Computed values

InBP₂ [P3m1] by MS2 (remark: doubtful: the average over energy may be far from the value at the Fermi level itself, and can even change the other way) → D(E) averaged from about 0.4 eV below to about 0.4 eV above EF 0.064 states/eV per atom
Mn3Sn [P63/mmc], (0001) surface, 4.3 Å film by PBE → net magnetization 2.53 Bohr magnetons per atom
WTaTe₄ [P6̄m2], Sb_W, 1 out of 4 by rev-vdW-DF2 → substitutional energy 2.27 eV
MgZnSiO₄ [Imma] by HSE06@PBE → calculated widest DOS gap near the Fermi level EF 4.777 eV, calculated occupied-unoccupied gap 4.777 eV
B20 NiSi [P213], (001) surface, 6.8 Å film by PET-OMAD-S (machine-learned potential) → surface energy γ 1.02 J/m^2
KTaO₃ [R3̄] by r2SCAN → heat of formation -2.90 eV atom⁻¹; vs lab value: KTaO3 (perovskite, Pm-3m): formation enthalpy = -1408 kJ/mol (powder, calorimetry)
InGa4As5 [R3m], (11-20) surface, 6.2 Å film by PBE → IP 4.99 eV
FeB-type MnB by LDA → D(E) averaged from about 0.2 eV below to about 0.2 eV above EF 0.396 states/eV per atom, spin polarization near the Fermi level 19.84 %, maximum site-projected spin moment 2.046 Bohr magnetons
SrAg4As2 [R-3m], (10-11) surface, 7.9 Å film by PBE → work function 3.76 eV
Pb₂ZrTiO₆ [Pm], V_O (q = 0) (next to 2 Ti), 30 atoms per supercell, pure elements as reference by LAK (remark: doubtful: it includes the strain energy of another functional's geometry) → formation energy E_f 5.23 eV
Mn₃Ge [Pm3̄m] by PBEsol → D(E) averaged from about 0.2 eV below to about 0.2 eV above EF 1.112 states/eV per atom, mean Fermi velocity ⟨vF⟩ 1.868 10⁵ m/s, spin polarization near the Fermi level 62.47 %, maximum site-projected spin moment 1.662 Bohr magnetons; vs lab value: Mn3Ge (P63/mmc): ordered moment = 2.5 μB (for Mn, roughly, at 100 K, by neutron diffraction, on a powder)
InAgTe₂ (100) surface [P4̄2₁m], d_slab = 3.7 Å by PBE → mean nearest-neighbor separation 2.734 angstrom, film thickness measured between the outermost atomic centers 2.833 angstrom, minimum interatomic distance 2.647 angstrom
Zn₂SSe (101̄0) surface [P6₃mc], d_slab = 10.1 Å by LDA → IP 5.59 eV
ZrTiGe₂Si₂ (100) surface [C2], d_slab = 8.7 Å by PBEsol → work function 4.07 eV
trigonal LiNbO₃, V_Li (q = 0), 40 atoms per supercell by PBEsol → calculated widest DOS gap near the Fermi level EF 3.289 eV, calculated occupied-unoccupied gap 0.000 eV; vs lab value: undoped LiNbO3 (trigonal, R3c): band gap = 4.2 eV (single crystal)
ScInGaN₃ [Cm] by MACE-MPA-0 (machine-learned potential) → bulk elastic modulus 123 GPa